Calculated properties

1. Sc2YAlO6 (space group R3): LDA formation energy per atom -3.8 eV atom⁻¹
2. ordered Hf0.5Ti0.5NF (space group P-4m2): rVV10 hole effective mass mh* harmonically averaged over directions 1.130 m_0
3. Zr3Si3N8 (space group C2), pressure: 4 GPa: r2SCAN atomic volume 12 Å^3/atom
4. alpha-quartz beryllium fluoride (space group P3121): r2SCAN0 calculated lowest direct bandgap 12.07 eV
5. ordered W0.25Mo0.75S2 (space group Pmm2), pressure: 4.5 GPa: HSE06@PBE calculated lowest direct bandgap 1.776 eV
6. Ba2TiRuO6 (space group P4/mmm), ε_biax = -1.5% in the (001) plane: HSE06 (remark: doubtful) net magnetization 0.2 μB/atom
7. hcp titanium: PBE atomic volume 17 Å^3/atom; vs experiment: volume = 17.66 Å³/atom (diffraction)
8. CuCo2Ni (space group R-3m): PET-OMat-S (machine-learned potential) incompressibility 186 GPa
9. body-centered cubic nickel: SCAN mean density of states in a window of roughly ±0.2 eV centred on EF 1.014 states/eV per atom, mean carrier speed at the Fermi energy 4.178 10⁵ m/s, spin polarization near the Fermi level -68.64 %, maximum atom-resolved spin moment 0.626 Bohr magnetons, energy relative to fcc 126.6 meV per atom; vs experiment: Ni (fcc, Fm-3m): ordered moment = 0.6 μB (for Ni, 0 K, neutron diffraction)
10. Fe4PtNi3 (space group C2/m), ε_biax = +0.5% in the (001) plane: PBE atomic volume 12 Å^3/atom
11. ordered InGa0.5Al0.5O3 (space group R3), +3% uniaxial deformation along [0001]: PBE electron effective mass 0.21 m_0
12. Pt3NiAl4 (space group R3), -1% uniaxial deformation along [1-100]: PBEsol atomic volume 14 Å^3/atom
13. ordered Ba3Si0.5Ge0.5O5 (space group I-42m): HSE06@PBE calculated lowest direct bandgap 4.928 eV
14. Fe2Ru3Ni3 (space group Pmmm), -1.2% uniaxial deformation along [010]: r2SCAN net magnetization 1.0 μB/atom
15. Y3Sc4N7 (space group R-3m), R-3m ordered phase, 14% dissimilar pairs: r2SCAN ΔE vs. R3m order 1.419 meV per atom
16. cubic sodium tantalate, +3% [001] uniaxial strain, lateral dimensions fixed: HSE06 calculated band gap 3.5 eV; vs experiment: unstrained NaTaO3 (perovskite, Pnma): band gap = 4.0 eV (powder, diffuse reflectance)